Computed values

1. cotunnite-type CaF2, -3% uniaxial strain along [010]: PBEsol V/N 12.0 A^3/atom; vs measured: unstrained CaF2 (Fm-3m): volume = 13.59 Å³/atom (diffraction)
2. ordered W0.5Mo0.5GeSi (Amm2, #38): PBE V/N 14.5 A^3/atom
3. ordered Ge0.625Si0.375 (P3m1, #156), -1% uniaxial strain along [11-20]: PBE V/N 22.4 A^3/atom
4. Ba2PbSn3O9 (P4/mmm), at 7.5 GPa: PET-MAD-S 1.6 (machine-learned potential) V/N 13.3 A^3/atom
5. tetragonal BaTiO3: PBE V/N 13.4 A^3/atom; vs measured: volume = 12.81 Å³/atom (298 K, diffraction)
6. rock-salt GaAs (Fm-3m): MACE-MPA-0 (machine-learned potential) V/N 19.0 A^3/atom; vs measured: GaAs (F-43m): volume = 22.59 Å³/atom (diffraction)
7. alpha-alane (AlH3), at 4.5 GPa: r2SCAN V/N 7.5 A^3/atom; vs measured: AlH3 (Pnnm) at ambient pressure: volume = 9.52 Å³/atom (293 K, diffraction)
8. Li2O (Pn-3m, #224): PBEsol V/N 11.8 A^3/atom; vs measured: Li2O (Fm-3m): volume = 8.18 Å³/atom (diffraction)